## Mg₃Y₂Mn [P4/mmm]
DFT (r2SCAN) results
remark: doubtful: it relaxed to a cell whose proportions differ from the given one's by over 8%
incompressibility: 45 GPa

## Li2GeSe2Te [Imm2], +3% biaxial strain in the (001) plane
DFT (PBEsol) results
remark: doubtful
static dielectric constant ε0: 9.8

## MnGa₄ [Im-3m], (111) plane strained biaxially by -1%
PBEsol+SOC results
magnetic moment per atom: 0.00 μ_B/atom

## Co₆Zn₃SiGe₂ [Cmmm]
HISS results
computed bandgap: 0.00 eV

## TiCo₃B [Pm-3m]
MACE-MPA-0 (machine-learned potential) results
volume per atom: 10.9 Å³ per atom

## FeMnNi [I4mm]
MACE-MPA-0 (machine-learned potential) results
remark: without LO-TO splitting
highest optical phonon frequency at Γ: 215 cm-1

## Ca₂MgRh₂ [Immm]
SevenNet-0 (machine-learned potential) results
remark: doubtful: it relaxed to a cell whose proportions differ from the given one's by over 8%
volume per atom: 21.9 Å³ per atom

## PbMgC₂O₆ [R-3]
PET-OMat-S (machine-learned potential) results
remark: without LO-TO splitting
highest optical phonon frequency at Γ: 1391 cm-1

## SrCaLi [P4/nmm]
r2SCAN+D3(BJ) results
remark: doubtful
density of states N(E) averaged over approximately EF ± 0.2 eV: 0.970 states/eV per atom

## NaBiSn₂O₆ [Imm2]
DFT-LDA results
average electronic part of the relative permittivity: 5.188
directionally averaged long-wavelength refractive index: 2.278

## Cu2ZrP2 [P-3m1], +3% uniaxial strain along [0001]
DFT (PBEsol) results
remark: without LO-TO splitting
highest optical phonon frequency at Γ: 344 cm-1

## BaCaF₂ [R-3m]
DFT (r2SCAN) results
remark: without LO-TO splitting
highest optical phonon frequency at Γ: 312 cm-1

## elpasolite-type Cs₂NaAlF₆, (001) plane strained biaxially by +2%
DFT-LDA results
strain energy: 2.382 meV atom⁻¹
average in-plane stress (σxx + σyy)/2 (tensile > 0): 1.233 GPa

## Y₃Zn₂Si [P4/mmm], in the Y₃Zn₂Ga lattice
SevenNet-0 (machine-learned potential) results
remark: without LO-TO splitting
highest optical phonon frequency at Γ: 195 cm-1

## KGaO2 [P63/mmc]
DFT (PBEsol) results
volume per atom: 12.1 Å³ per atom
lab value: KGaO2 (Pbca): volume = 15.07 Å³/atom (diffraction)

## gallium orthoarsenate (GaAsO₄) [Cmmm]
DFT-LDA results
volume per atom: 9.5 Å³ per atom
lab value: GaAsO4 (P3121): volume = 13.63 Å³/atom (293 K, diffraction)

## rhombohedral germanium monotelluride, shear strain of +2.25% between the [0001] and [1-100] directions
PET-OMAD-S (machine-learned potential) results
lowest q = 0 optical phonon frequency ν_opt (minus sign if imaginary): 70.61 cm-1

## MgCdSSe [P3m1], external pressure of 6 GPa
PET-OMAD-S (machine-learned potential) results
directionally averaged lattice thermal conductivity κL at 300 K: 1.992 W m-1 K-1
κL (⊥ c, 300 K): 2.151 W m-1 K-1
κL along the c axis at 300 K: 1.676 W m-1 K-1
isotropic average of the lattice thermal conductivity tensor at 300 K in the absence of isotopic disorder: 2.006 W m-1 K-1

## Cd₂SSe [I4₁/amd], (001) plane strained biaxially by -0.75%
DFT (r2SCAN) results
volume per atom: 21.4 Å³ per atom

## Ti₂Cd [I4/mmm], in the Ti₂Ir lattice
DFT (r2SCAN) results
lowest q = 0 optical phonon frequency ν_opt (minus sign if imaginary): 216.7 cm-1

## Ta₇Mo [Cmmm], (010) plane strained biaxially by -0.8%
EAM (force field) results
strain energy: 1.669 meV atom⁻¹
average in-plane stress (σxx + σyy)/2 (tensile > 0): -1.893 GPa

## BaSrCu₂Sb₂ [Imm2]
rev-vdW-DF2 results
density of states N(E) averaged over approximately EF ± 0.4 eV: 0.220 states/eV per atom

## Sr2GeI6 [R-3m]
HSE06+D3(BJ) results
effective mass of electrons: 0.37 m₀

## Mn2RuAl3 [P4/mmm]
MACE-MPA-0 (machine-learned potential) results
volume per atom: 13.5 Å³ per atom

## ScSeCl [Pmmn]
HSE06+D3 results
computed bandgap: 2.37 eV

## ZrSn₂S₃Se₃ [P3m1]
HSE06+D3(BJ) results
volume per atom: 23.1 Å³ per atom

## α-BFO, -3% equibiaxial strain in (0001), other strain components zero
LDA+U results
largest local spin magnetic moment μ_spin: 4.080 Bohr magnetons
lab value: unstrained BiFeO3 (R3c): ordered moment = 3.75 μB (for Fe)

## MgBeAsH [P3m1]
MN15-L results
computed smallest valence-to-conduction band gap at the same k-point: 2.979 eV

## Cd₃SeTe₂ [Immm]
DFT (PBEsol) results
formation enthalpy: -0.32 eV/atom

## Be₃CdZn₂Te₆ [P3m1]
DFT (r2SCAN) results
remark: without LO-TO splitting
highest optical phonon frequency at Γ: 482 cm-1

## NbRuPtCu [Pmmm]
WC results
density of states N(E) averaged over approximately EF ± 0.2 eV: 0.252 states/eV per atom
average Fermi velocity: 4.867 10⁵ m/s

## ScYN₂ [P2/m]
PET-OMAD-S (machine-learned potential) results
volume per atom: 12.7 Å³ per atom